First-principles data

In₂GaAs₂Sb in No. 119 by GGA-PBEsol => mean atomic volume 28.3 Å³/atom
half-Heusler ScNiSb in F-43m, at 5 GPa by GGA-PBEsol (remark: doubtful: the gap is so narrow that the bands may be inverted) => electron band mass 0.78 mₑ
RhPt in No. 123 by r²SCAN => electronic density of states near the Fermi level (within about 0.4 eV) 1.540 states/eV per atom
B₂AsSb in No. 115, (100) biaxial strain, ε = +1% by PET-OMat-S (machine-learned potential) => mean atomic volume 16.4 Å³/atom
ScInN2 in P-4m2 by r2SCANh => calculated lowest direct bandgap 3.005 eV
KSnP in No. 194 by r²SCAN => E_form -0.12 eV per atom
face-centered tetragonal indium, (001) biaxial strain, ε = +1.5% by PET-OMAD-S (machine-learned potential) (remark: doubtful) => strain energy 0.234 meV per atom, mean in-plane stress (negative in compression) 0.099 GPa
MgZnSSe in No. 25, (010) biaxial strain, ε = +0.8% by GGA-PBEsol => hole eff. mass (directional harmonic avg.) 0.407 mₑ, Hill-averaged shear modulus G_H 21.87 GPa, modulus of elasticity (Hill average) 58.43 GPa, strain energy 0.629 meV per atom, mean in-plane stress (negative in compression) 0.777 GPa
GaBP2 in P-4m2, -1% biaxial strain in the (001) plane by rSCAN => mean atomic volume 15.6 Å³/atom
AgInTe2 in I-42d by GGA-PBEsol (remark: without LO-TO splitting) => highest phonon wavenumber at q = 0 (without LO–TO splitting) 165 cm-1 [experiment: highest zone-centre phonon = 168 cm⁻¹ (far-infrared reflectivity)]
Ag in Fm-3m, -3% biaxial strain in the (001) plane, other dimensions held by PBE+D3(BJ) => ρλ perpendicular to the c-axis 8.159 10⁻¹⁶ Ω m², ρ × λ parallel to the c axis 8.092 10⁻¹⁶ Ω m², strain energy 24.84 meV per atom, mean in-plane stress (negative in compression) -8.492 GPa
α-GeTe in R3m, +1% biaxial strain in the (0001) plane by GGA-PBE => mean atomic volume 28.2 Å³/atom [experiment: unstrained GeTe (Fm-3m): volume = 27.16 Å³/atom (diffraction)]
B3 zinc oxide, (001) biaxial strain, ε = -1.2% by Tersoff (force field) => strain energy 2.044 meV per atom, mean in-plane stress (negative in compression) -2.438 GPa
ordered In₀.₅Al₀.₅P in No. 115, uniaxial strain ε = -3.6% along [100] by PET-OMat-S (machine-learned potential) => mean κ_lat (T = 300 K) 33.44 W/m·K, phonon thermal conductivity κ_ph in the plane normal to c at room temperature 37.15 W/m·K, κ_ph ∥ c at room temperature 26.01 W/m·K, average lattice thermal conductivity of the isotopically pure crystal at room temperature 33.53 W/m·K
HfSiC₂ in No. 160, uniaxial strain ε = +1% along [0001] by GGA-PBEsol (remark: doubtful) => electron band mass 0.43 mₑ
D022 NbPd₃ by r²SCAN => mean atomic volume 15.3 Å³/atom [experiment: volume = 15.01 Å³/atom (diffraction)]